Computed values

MS1 run on Zr₃Rh₄Ni (P4/mmm) finished: computed band gap = 0.00 eV
HSE06 hybrid DFT run on Ge₄SiC (P3m1), biaxial ε∥ = -1%, (0001) plane finished: computed band gap = 0.00 eV
r2SCAN50 run on In₄PAs₂Sb (I-4) finished: reflectance at 589 nm = 25.55 %, refractive index at 589 nm = 3.045, extinction coefficient at 589 nm = 0.000, refractive index at 193 nm = 3.475, extinction coefficient at 193 nm = 3.028
HSE03 run on Ru₃Ge (Fm-3m) finished: density of states within about 0.2 eV of the Fermi level = 0.472 states/eV per atom, spin polarisation near the Fermi level = 68.90 %, largest spin moment on one atom = 2.164 μB
r2SCAN meta-GGA run on Ti₃GeN₂ (P6₃/mmc), biaxial ε∥ = -1.5%, (11-20) plane finished: volume = 11.4 Å³ per atom
r2SCAN meta-GGA run on AgInSn₅ (P4/mmm) finished: density of states within about 0.2 eV of the Fermi level = 0.507 states/eV per atom
r2SCAN meta-GGA run on AgCo3Al4 (P4/mmm) finished: volume = 12.5 Å³ per atom
optPBE-vdW run on Cs₂CaZn₂S₄ (C2/m) finished: computed band gap = 2.45 eV
r2SCAN+D3(BJ) run on Al₃GaGe₄Se₄ (R-3m) finished: electron effective mass = 0.40 electron masses
mBEEF run on Ni7GaAs2 (I4/mmm) finished: computed band gap = 0.00 eV
HSE06@PBE run on Ba₂LaSbO₆ (R-3) finished: computed band gap = 5.93 eV
DFT (PBEsol) run on Al2SnTe (I-42d), on the lattice of Al2SnSe finished: computed band gap = 0.84 eV
HSEsol run on Ti2MoGe2 (P4/mbm) finished: lowest optical phonon at the zone centre (negative if imaginary) = 63.05 cm⁻¹
r2SCAN meta-GGA run on Y₂NiGe₃ (P6/mmm), biaxial ε∥ = -3%, (11-20) plane finished: volume = 18.7 Å³ per atom
HSE06 hybrid DFT run on Sn₂In₂Te₅ (P3m1), P3m1 atomic arrangement with 21% mixed pairs finished: density of states within about 0.4 eV of the Fermi level = 0.297 states/eV per atom
DFT (PBEsol) run on Cr3Au5 (Cmmm), -1.5% biaxial strain in the (001) plane (remark: not the ground state) finished: density of states within about 0.2 eV of the Fermi level = 0.779 states/eV per atom, spin polarisation near the Fermi level = 41.66 %, largest spin moment on one atom = 3.554 μB, energy relative to the unstrained cell = 4.490 meV/atom, mean in-plane stress, positive in tension = -2.973 GPa
G0W0+BSE run on AlSH (P1), at the lattice parameters of GaSH finished: binding energy of the lowest direct exciton = 0.876 eV, energy of the lowest bright exciton = 3.035 eV, refractive index at 589 nm with excitons = 2.358
DFT (PBEsol) run on YAgSe₂ (C2/m), biaxial ε∥ = -1.5%, (100) plane finished: volume = 24.3 Å³ per atom
mBEEF run on Co₅NiSe₈ (F-43m) (remark: doubtful: it includes the strain energy of another functional's geometry) finished: formation energy = -0.30 eV per atom
EAM (force field) run on W (Fd-3m), biaxial ε∥ = +0.75%, (001) plane finished: volume = 17.0 Å³ per atom; vs experiment: unstrained W (Im-3m): volume = 15.85 Å³/atom (diffraction)
DFT (PBEsol) run on ZnMn2CrO6 (R3), +1.5% biaxial strain in the (0001) plane, other dimensions held (remark: doubtful: the average over energy may be far from the value at the Fermi level itself, and can even change the other way) finished: density of states within about 0.2 eV of the Fermi level = 0.262 states/eV per atom, spin polarisation near the Fermi level = 96.06 %
HSE06 hybrid DFT run on Ba₂Zn₂Sn (C2/c) finished: density of states within about 0.2 eV of the Fermi level = 0.527 states/eV per atom
r2SCAN meta-GGA run on C12H10Cl2HgN2O4 (P-1) finished: computed smallest direct gap = 2.492 eV
DFT-LDA run on MoW₂C (Cmcm) finished: density of states within about 0.2 eV of the Fermi level = 0.571 states/eV per atom